{"formula": "Ni3Pd", "sg": "No. 187", "xc": "DFT-PBE", "unscreened plasma frequency along c [eV]": 5.641, "orientation-averaged ρλ product [10⁻¹⁶ Ω m²]": 5.263, "basal-plane ρλ [10⁻¹⁶ Ω m²]": 5.167, "bulk resistivity × MFP, c direction [10⁻¹⁶ Ω m²]": 5.466}
{"formula": "Hf2Se3Te", "sg": "P3m1", "xc": "PBE+D3(BJ)", "remark": "doubtful", "unscreened plasma frequency along c [eV]": 0.585, "bulk resistivity × MFP, c direction [10⁻¹⁶ Ω m²]": 430.8}
{"formula": "PbO-type FeTe", "xc": "rev-vdW-DF2", "unscreened plasma frequency along c [eV]": 3.406, "orientation-averaged ρλ product [10⁻¹⁶ Ω m²]": 20.36, "basal-plane ρλ [10⁻¹⁶ Ω m²]": 21.82, "bulk resistivity × MFP, c direction [10⁻¹⁶ Ω m²]": 17.96}
{"formula": "Ti2CoAl", "sg": "No. 123", "xc": "DFT-PBE", "unscreened plasma frequency along c [eV]": 3.626, "orientation-averaged ρλ product [10⁻¹⁶ Ω m²]": 10.75, "basal-plane ρλ [10⁻¹⁶ Ω m²]": 10.16, "bulk resistivity × MFP, c direction [10⁻¹⁶ Ω m²]": 12.15}
{"formula": "Fe2CoNi", "sg": "No. 156", "xc": "DFT-PBE", "unscreened plasma frequency along c [eV]": 4.882, "orientation-averaged ρλ product [10⁻¹⁶ Ω m²]": 8.302, "basal-plane ρλ [10⁻¹⁶ Ω m²]": 7.653, "bulk resistivity × MFP, c direction [10⁻¹⁶ Ω m²]": 9.996}
{"formula": "Ta2WCN2", "sg": "P-6m2", "xc": "DFT-PBEsol", "remark": "doubtful", "unscreened plasma frequency along c [eV]": 0.817}
{"formula": "MnAu2", "sg": "I4/mmm", "xc": "DFT-PBE", "unscreened plasma frequency along c [eV]": 6.257, "orientation-averaged ρλ product [10⁻¹⁶ Ω m²]": 11.86, "basal-plane ρλ [10⁻¹⁶ Ω m²]": 11.37, "bulk resistivity × MFP, c direction [10⁻¹⁶ Ω m²]": 13.00}
{"formula": "CoPt2Ni", "sg": "No. 119", "xc": "DFT-PBEsol", "unscreened plasma frequency along c [eV]": 4.926, "orientation-averaged ρλ product [10⁻¹⁶ Ω m²]": 7.096, "basal-plane ρλ [10⁻¹⁶ Ω m²]": 6.645, "bulk resistivity × MFP, c direction [10⁻¹⁶ Ω m²]": 8.212}
{"formula": "NiAs-type CrSb", "case": "FM spin arrangement", "xc": "DFT-PBEsol", "unscreened plasma frequency along c [eV]": 4.305, "orientation-averaged ρλ product [10⁻¹⁶ Ω m²]": 13.17, "basal-plane ρλ [10⁻¹⁶ Ω m²]": 13.42, "bulk resistivity × MFP, c direction [10⁻¹⁶ Ω m²]": 12.70}
{"formula": "Pt2NiCu", "sg": "No. 187", "xc": "DFT-PBE", "unscreened plasma frequency along c [eV]": 3.880, "orientation-averaged ρλ product [10⁻¹⁶ Ω m²]": 6.959, "basal-plane ρλ [10⁻¹⁶ Ω m²]": 5.721, "bulk resistivity × MFP, c direction [10⁻¹⁶ Ω m²]": 12.27}
{"formula": "CrNbCN", "sg": "No. 123", "xc": "DFT-PBE", "remark": "not the ground state", "unscreened plasma frequency along c [eV]": 5.535, "orientation-averaged ρλ product [10⁻¹⁶ Ω m²]": 9.786, "basal-plane ρλ [10⁻¹⁶ Ω m²]": 9.388, "bulk resistivity × MFP, c direction [10⁻¹⁶ Ω m²]": 10.69}
{"formula": "AgIrCo2", "sg": "P4/mmm", "xc": "DFT-PBEsol", "unscreened plasma frequency along c [eV]": 6.546, "orientation-averaged ρλ product [10⁻¹⁶ Ω m²]": 6.133, "basal-plane ρλ [10⁻¹⁶ Ω m²]": 6.199, "bulk resistivity × MFP, c direction [10⁻¹⁶ Ω m²]": 6.005}
{"formula": "FeCoPd2", "sg": "No. 119", "xc": "DFT-PBE", "unscreened plasma frequency along c [eV]": 5.772, "orientation-averaged ρλ product [10⁻¹⁶ Ω m²]": 8.476, "basal-plane ρλ [10⁻¹⁶ Ω m²]": 9.009, "bulk resistivity × MFP, c direction [10⁻¹⁶ Ω m²]": 7.578}
{"formula": "1T-TiTe2", "sg": "No. 164", "xc": "PBE+D3(BJ)", "remark": "doubtful", "unscreened plasma frequency along c [eV]": 2.285}
{"formula": "TaSe2", "sg": "No. 166", "xc": "PBE+D3(BJ)", "remark": "doubtful", "unscreened plasma frequency along c [eV]": 2.291, "experimental value": "TaSe2 (P63/mmc): plasma energy = 0.746 eV (along c, from the spectral weight below 2,000 cm⁻¹, by infrared reflectivity, on a single crystal)"}
{"formula": "MnFe2Ni", "sg": "No. 156", "xc": "DFT-PBE", "remark": "doubtful", "unscreened plasma frequency along c [eV]": 4.038, "orientation-averaged ρλ product [10⁻¹⁶ Ω m²]": 5.874, "basal-plane ρλ [10⁻¹⁶ Ω m²]": 5.104, "bulk resistivity × MFP, c direction [10⁻¹⁶ Ω m²]": 8.412}
{"formula": "Co2AlCu", "sg": "No. 187", "xc": "DFT-PBE", "unscreened plasma frequency along c [eV]": 4.491, "orientation-averaged ρλ product [10⁻¹⁶ Ω m²]": 12.18, "basal-plane ρλ [10⁻¹⁶ Ω m²]": 11.83, "bulk resistivity × MFP, c direction [10⁻¹⁶ Ω m²]": 12.94}
{"formula": "IrCo2Ni", "sg": "No. 156", "xc": "DFT-PBE", "unscreened plasma frequency along c [eV]": 3.743, "orientation-averaged ρλ product [10⁻¹⁶ Ω m²]": 7.041, "basal-plane ρλ [10⁻¹⁶ Ω m²]": 5.979, "bulk resistivity × MFP, c direction [10⁻¹⁶ Ω m²]": 10.92}
{"formula": "CoS", "sg": "No. 129", "case": "constrained to the FeS lattice", "xc": "PBE+D3(BJ)", "unscreened plasma frequency along c [eV]": 1.500, "orientation-averaged ρλ product [10⁻¹⁶ Ω m²]": 11.29, "basal-plane ρλ [10⁻¹⁶ Ω m²]": 7.934, "bulk resistivity × MFP, c direction [10⁻¹⁶ Ω m²]": 73.19}
{"formula": "PtCu2Ga2", "sg": "No. 160", "case": "constrained to the PtCu2Al2 lattice", "xc": "DFT-PBE", "remark": "doubtful", "unscreened plasma frequency along c [eV]": 5.131}
{"formula": "MnPtCoPd", "sg": "No. 99", "xc": "DFT-PBEsol", "remark": "not the ground state", "unscreened plasma frequency along c [eV]": 4.997, "orientation-averaged ρλ product [10⁻¹⁶ Ω m²]": 8.815, "basal-plane ρλ [10⁻¹⁶ Ω m²]": 7.407, "bulk resistivity × MFP, c direction [10⁻¹⁶ Ω m²]": 14.22}
{"formula": "CoPtFe", "sg": "I4mm", "xc": "DFT-PBE", "unscreened plasma frequency along c [eV]": 5.041, "orientation-averaged ρλ product [10⁻¹⁶ Ω m²]": 8.305, "basal-plane ρλ [10⁻¹⁶ Ω m²]": 6.791, "bulk resistivity × MFP, c direction [10⁻¹⁶ Ω m²]": 14.98}
{"formula": "CoPdGe", "sg": "P3m1", "xc": "DFT-PBE", "unscreened plasma frequency along c [eV]": 4.173, "orientation-averaged ρλ product [10⁻¹⁶ Ω m²]": 10.64, "basal-plane ρλ [10⁻¹⁶ Ω m²]": 9.328, "bulk resistivity × MFP, c direction [10⁻¹⁶ Ω m²]": 14.83}
{"formula": "RuCoNi", "sg": "No. 156", "xc": "DFT-PBE", "unscreened plasma frequency along c [eV]": 4.599, "orientation-averaged ρλ product [10⁻¹⁶ Ω m²]": 5.514, "basal-plane ρλ [10⁻¹⁶ Ω m²]": 4.580, "bulk resistivity × MFP, c direction [10⁻¹⁶ Ω m²]": 9.315}
{"formula": "CrFe2Co", "sg": "I4/mmm", "xc": "DFT-PBEsol", "remark": "doubtful", "unscreened plasma frequency along c [eV]": 5.129, "orientation-averaged ρλ product [10⁻¹⁶ Ω m²]": 6.073, "basal-plane ρλ [10⁻¹⁶ Ω m²]": 6.106, "bulk resistivity × MFP, c direction [10⁻¹⁶ Ω m²]": 6.008}